Simulation summary

At the PBE+D3 level, layered lithium cobalt oxide shows a C33 of 230 GPa, a C44 of 64.4 GPa and a C66 of 128 GPa.
When BaZnF4 (Cmc21) is measured, the volume is 14.79 Å³/atom (50 K, diffraction). At the AM05 level, barium zinc fluoride (BaZnF4) (space group Cmc2_1) shows a cell volume per atom of 15.1 Å^3/atom.
At the rev-vdW-DF2 level, O'3-sodium nickel oxide shows an enthalpy of formation of -1.26 eV atom⁻¹.
When MgTiO3 (R-3) is measured, the formation enthalpy is -1572.8 kJ/mol, or -3.2602 eV/atom (geikelite, 298.15 K). According to BEEF-vdW, with its ensemble's spread, geikielite (magnesium titanate) (space group R-3) has an enthalpy of formation of -2.99 eV atom⁻¹.
Experimentally, Ni3Sn4 (C2/m) has a volume of 17.86 Å³/atom (diffraction). According to MS2, Ni3Sn4 (space group C2/m) has a cell volume per atom of 17.8 Å^3/atom.
Experimentally, TiAl (P4/mmm) has a formation enthalpy of -72.7 kJ/mol. According to r2SCAN, gamma-TiAl (space group P4/mmm) has an enthalpy of formation of -0.44 eV atom⁻¹.
Experimentally, CeNiC2 (Amm2) has a = 3.874, b = 4.546, c = 6.159 Å (orthorhombic Amm2, 293 K, single crystal XRD, on the paper's own axes). According to r2SCAN0, CeNiC2 (space group Amm2) has an a-axis lattice constant of 3.892 Å, a b lattice parameter of 4.506 Å and a unit cell dimension c of 6.121 Å.
At the HSE06+D3 level, Cs2W3O9(TeO3) (space group P6_3) (remark: of the electrons alone, at long wavelengths) shows a refr. index of 1.98 and a Δn of 0.123.
At the HSE06+D3 level, half-Heusler DyNiSb shows an enthalpy of formation of -1.18 eV atom⁻¹.
Experimentally, HfN (Fm-3m) has a formation enthalpy of -88.2 kcal/mol (B1, 298 K). According to r2SCAN, corrected for spin-orbit coupling, rock-salt hafnium nitride (space group Fm-3m) has an enthalpy of formation of -1.87 eV atom⁻¹.
At the PBEsol level, Sr2Bi2O5 (space group Pnma) shows a cell volume per atom of 18.5 Å^3/atom.
According to G0W0 from r2SCAN, orthorhombic silicon diselenide (space group Ibam) (geometry: r2SCAN-rVV10) has a calculated direct band gap of 3.73 eV.
As measured, RbBH4 (Fm-3m) has a formation enthalpy of -246 kJ/mol (298 K). According to PBEsol, cubic rubidium borohydride (space group F-43m) has an enthalpy of formation of -0.40 eV atom⁻¹.
At the r2SCANh level, chromium germanium carbide MAX phase (space group P6_3/mmc) shows a C33 of 255 GPa, a C44 of 104 GPa and a C66 of 93.7 GPa.
Measurements on MnFe2O4 (Fd-3m) find an ordered moment of 4.6 μB (spinel, for Mn, 4.2 K, tetrahedral A-site average, about 81% Mn, rest Fe, neutron diffraction) and an ordered moment of 4.6 μB (spinel, powder, for Fe, 4.2 K, mean over octahedral B site, mostly Fe, some Mn, neutron diffraction). At the BLYP level, jacobsite (manganese ferrite) shows a local spin moment on Mn of 3.09 μ_B and a local spin moment on Fe of 3.60 μ_B.
According to optB88-vdW, lacunar spinel GaV4Se8 (space group F-43m) has a local spin moment on V of 1.18 μ_B.